DFT results

| formula | space group | case | theory | remark | atomic volume [Å³/atom] | experiment |
|---|---|---|---|---|---|---|
| Mg3ZnO2S2 | Pmm2 | - | PBEsol | - | 13.5 | - |
| PbSi5C4Ge2 | P3m1 | - | PBEsol | - | 14.5 | - |
| NaBeP | P63/mmc | - | BEEF-vdW | - | 17.2 | - |
| rutile-type SiO2 | - | - | PBEsol | - | 7.9 | volume 7.77 Å³/atom (300 K, diffraction) |
| IrRh2 | P-3m1 | - | vdW-DF2 | - | 15.5 | - |
| ScInN2 | R-3m | under 8 GPa | PBEsol | - | 11.4 | - |
| La4N2S3 | C2/c | - | r2SCAN | - | 23.8 | - |
| Heusler ScPd2In | Fm-3m | - | OFR2 | - | 17.1 | - |
| Sr2Zn3Ge | R-3m | - | SevenNet-l3i5 (machine-learned potential) | doubtful: it relaxed to a cell whose proportions differ from the given one's by over 8% | 23.1 | - |
| HfPtCu2 | P4/mmm | - | OFR2 | - | 14.8 | - |
| AlInO2 | I4mm | - | r²SCAN+D4 | - | 14.9 | - |
| CuSi2 | P4/mmm | - | PET-OMat-S (machine-learned potential) | - | 14.2 | - |
| Al5N2P3 | R3m | - | HSE06 | - | 16.1 | - |
| RbBiSeTe | R3m | - | mBEEF | - | 36.0 | - |
| CdZnSi2As4 | I-4 | - | PET-MAD-S 1.6 (machine-learned potential) | - | 22.7 | - |
| MgLiN | P42/mmc | - | AM05 | - | 11.6 | - |
| LaCuSnS3 | P21/m | - | SG4 | - | 22.4 | - |
| In3AlSb2As2 | R3m | -2.4% biaxial strain in the (0001) plane | HSE06 | - | 29.2 | - |
| MgCd3Te4 | Pmm2 | - | PBEsol | - | 34.0 | - |
| AgNCO | P21/m | -1% (001) biaxial strain | rVV10 | - | 14.9 | unstrained AgNCO (P21/m): volume 14.89 Å³/atom (diffraction) |
| Pt3Cu2 | P-3m1 | - | r2SCAN | - | 14.0 | - |
| TaTiSi4 | Amm2 | - | PBEsol | - | 14.2 | - |
| Cs2ZnF5 | P4/mmm | -2% (001) biaxial strain | r2SCAN | - | 20.8 | - |
| Lu10PN | P2/m | - | PET-OMAD-S (machine-learned potential) | - | 24.5 | - |